Computed values

FrAlO2 (Fd-3m) / DFT-PBEsol / cell volume per atom 17 Å³/atom
beta-cristobalite aluminum phosphate / DFT-HSE06 / cell volume per atom 17 Å³/atom; vs lab value: AlPO4 (P3121): volume = 12.89 Å³/atom (diffraction)
NbP2Sc (R3m, no. 160) / optPBE-vdW / cell volume per atom 18 Å³/atom
AgMgZn2 (P4/mmm, no. 123) / DFT-HSE06 / cell volume per atom 17 Å³/atom
ScGe (scandium monogermanide) (Cmcm, no. 63) / LAK / cell volume per atom 20 Å³/atom
Ga5PAs4 (I-4m2), +1.6% biaxial strain in the (001) plane / TM (remark: doubtful: the cell may not be fully relaxed) / cell volume per atom 22 Å³/atom
AuBaZn2 (R3m, no. 160) / OFR2 / cell volume per atom 25 Å³/atom
Ag2Rh5 (I4/mmm, no. 139), +3% [001] uniaxial strain / r2SCAN+D3(BJ)-ATM / cell volume per atom 15 Å³/atom